[PBE] wurtzite MgTe, (0001) biaxial strain, ε = +1%: E(ε) − E(0) = 1.230 meV atom⁻¹, mean biaxial stress (tension positive) = 0.583 GPa
[r2SCAN] InBiGaAlSb4 (Aem2), (100) in-plane biaxial strain of -3%, no out-of-plane cell relaxation: average nearest-neighbor distance = 2.697 Å, smallest first-neighbour distance of gallium = 2.633 Å, longest Ga bond length in the first coordination shell = 2.652 Å
[PW91] Sn3SiO8 (Cmmm): cell volume per atom = 11.6 Å^3/atom
[PBEsol] MnCl3, two-dimensional crystal, same cell size and shape as TiCl3: largest single-site spin moment (m_max) = 3.657 μB
[PBE] In2AlGaPAs3 (R3m): lattice parameter a = 4.168 Å, c lattice constant = 41.09 Å, density ρ = 4.690 g/cm3, average nearest-neighbor distance = 2.517 Å
[PBE] SnZrSe2Te2, two-dimensional crystal: average nearest-neighbor distance = 2.770 Å, distance between the outermost atomic planes = 3.449 Å, lattice parameter a = 3.893 Å, unit cell dimension b = 7.041 Å, average distance from the Sn site to its 6 nearest neighbors = 2.908 Å
[GFN1-xTB (tight binding)] Ga3Al3P4As2 (Pmm2), under uniaxial strain of +2% in the [010] direction: cell volume per atom = 22.3 Å^3/atom
[PET-OMat-S (machine-learned potential)] WMo6 (Fmmm): ΔE_f = 0.00 eV atom⁻¹
[PBEsol] Pd3AgCuIn (P3m1): cell volume per atom = 15.2 Å^3/atom
[PBE] Ga4Al2N5Sb (P3m1): cell volume per atom = 14.2 Å^3/atom
[PET-MAD-S 1.6+D3(BJ) (machine-learned potential)] TiSn3S7Se (P3m1): ΔE_f = -0.80 eV atom⁻¹
[SevenNet-0 (machine-learned potential)] delta1-MoN: C44 = 101.7 GPa, Hill-averaged Poisson ratio = 0.359, v_L (polycrystal) = 7.235 km/s, polycrystalline shear wave velocity = 3.396 km/s, θ_D from elastic constants = 523.7 K
[WC] γ-Si3N4 (Fd-3m): theoretical direct gap E_g,dir = 3.339 eV [expt.: band gap = 5.05 eV]
[PBEsol] AuIn4 (Ccce): density of states N(E) averaged over approximately E_F ± 0.2 eV = 0.380 states/eV per atom
[EAM (force field)] Pt2AuAg (P2/m), [010], [001] shear strain component = +5.4%: E(ε) − E(0) = 7.458 meV atom⁻¹, stress in shear = 2.815 GPa
[PW91] WNiSi4 (R-3m), 2.5 GPa (remark: doubtful): density of states N(E) averaged over approximately E_F ± 0.2 eV = 0.201 states/eV per atom